Compound	Space group	System	measured	Functional	Remark	Result
YCo₃	R3̄m, #166	-	ordered moment 0.65 μB (for Co, 50 K, neutron powder diffraction)	DFT-PBEsol	-	electronic density of states near the Fermi level (within about 0.4 eV) 1.351 states/eV per atom; DOS spin polarization near EF -54.47 %; largest atomic spin magnetic moment 1.394 μ_B
Li₄Co₃OF₈	Cm, #8	biaxially strained by +2% in the (100) plane, cell otherwise fixed	-	DFT-PBEsol	-	calculated energy band gap 0.21 eV
WMoN₂	Pmma, #51	-	-	DFT-PBE	doubtful: the cells may differ in a second way, such as a distortion that only some of them made, so their differences needn't come from the stated change	electronic density of states near the Fermi level (within about 0.4 eV) 0.446 states/eV per atom; total-energy difference E − E(ordered Cm) 8.262 meV/atom
Au₂InAl₃	Fmm2, #42	-	-	MACE-MPA-0 (machine-learned potential)	-	average volume per atom 19.0 Å^3/atom